Simulation summary

HISS run on HgCd2LaSi (I4mm) finished: V/N = 23.3 Å^3/atom
r²SCAN run on Ni3Ge (P6_3/mmc) finished: V/N = 11.0 Å^3/atom
LDA run on Pb5SSe3Te (I4mm), under uniaxial strain of -0.75% in the [001] direction finished: V/N = 28.1 Å^3/atom
r²SCAN run on SnAgBa (Imm2) finished: V/N = 30.2 Å^3/atom
LDA run on SnY2La (P4mm) finished: V/N = 28.3 Å^3/atom
TM run on WNbTa2O6 (R3) finished: V/N = 11.3 Å^3/atom
PBEsol+D3(BJ) run on barium telluride (Pm-3m), at a pressure of 3 GPa finished: V/N = 32.7 Å^3/atom; vs measured: BaTe (Fm-3m) at ambient pressure: volume 42.62 Å³/atom (diffraction)
LDA run on PdNi3C (Pm-3m) finished: V/N = 10.3 Å^3/atom
r²SCAN run on lanthanum orthoantimonate (I4_1/a) finished: V/N = 14.3 Å^3/atom
MACE-MPA-0+D3(BJ) (machine-learned potential) run on GaTlCu2Se4 (I-42m) finished: V/N = 23.5 Å^3/atom
GGA-PBEsol run on Cs6OTe2 (P-3m1) finished: V/N = 40.7 Å^3/atom
GGA-PBEsol run on Nb4Se3S (P-6m2) finished: V/N = 16.9 Å^3/atom
r²SCAN run on YRh2B2C (I4/mmm) finished: V/N = 12.2 Å^3/atom
LDA run on BaAsO3 (Fm-3m) finished: V/N = 12.6 Å^3/atom
AM05 run on C15 Cr2Nb (Fd-3m) finished: V/N = 13.4 Å^3/atom; vs measured: volume 14.13 Å³/atom (diffraction)
vdW-DF2 run on Si3C (R3m), at a pressure of 2.5 GPa finished: V/N = 15.5 Å^3/atom
PET-OMat-S (machine-learned potential) run on BiCu2In (Pmmn) finished: V/N = 20.5 Å^3/atom
OFR2 run on TiMoCN (R3m), at a pressure of 7.5 GPa finished: V/N = 9.7 Å^3/atom
GGA-PBEsol run on AgTl2AlF6 (Fm-3m) finished: V/N = 15.1 Å^3/atom
GGA-PBEsol run on NbTaAsP (Pc), (010) in-plane biaxial strain of +0.5% finished: V/N = 16.4 Å^3/atom
r²SCAN run on ordered Sc0.5Al0.5N (R-3m), at a pressure of 16 GPa finished: V/N = 9.3 Å^3/atom
PET-MAD-S 1.6 (machine-learned potential) run on Nb5Ni (Cmmm), at 15 GPa finished: V/N = 15.4 Å^3/atom; vs measured: Nb5Ni (Fd-3m) at ambient pressure: volume 16.44 Å³/atom (diffraction)
SevenNet-l3i5 (machine-learned potential) run on VCu2KO4 (I-42m) finished: V/N = 13.1 Å^3/atom
r²SCAN run on GaIn2Sc2N5 (C2/m) finished: V/N = 11.5 Å^3/atom
OFR2 run on CoPtCu (Imm2) finished: V/N = 12.5 Å^3/atom
r2SCAN+rVV10 run on zirconium diselenide (R-3m), at a pressure of 2 GPa finished: V/N = 25.0 Å^3/atom
PET-OMat-S (machine-learned potential) run on Zn2SrBa3S6 (Cm) finished: V/N = 27.6 Å^3/atom
HSE run on ZnPt4Co (P4/mmm) finished: V/N = 14.5 Å^3/atom
r²SCAN run on Hg2MgS3 (Immm) finished: V/N = 20.1 Å^3/atom
SCAN run on TiLa2MgO6 (R-3) finished: V/N = 12.1 Å^3/atom; vs measured: TiLa2MgO6 (P21/c): volume 12.10 Å³/atom (diffraction)
LDA run on γ-MgH2 (Pbcn), started as Pca21 finished: V/N = 9.5 Å^3/atom; vs measured: MgH2 (P42/mnm): volume 10.27 Å³/atom (diffraction)
GGA-PBEsol run on TlRuIrSc3 (I4/mmm) finished: V/N = 18.1 Å^3/atom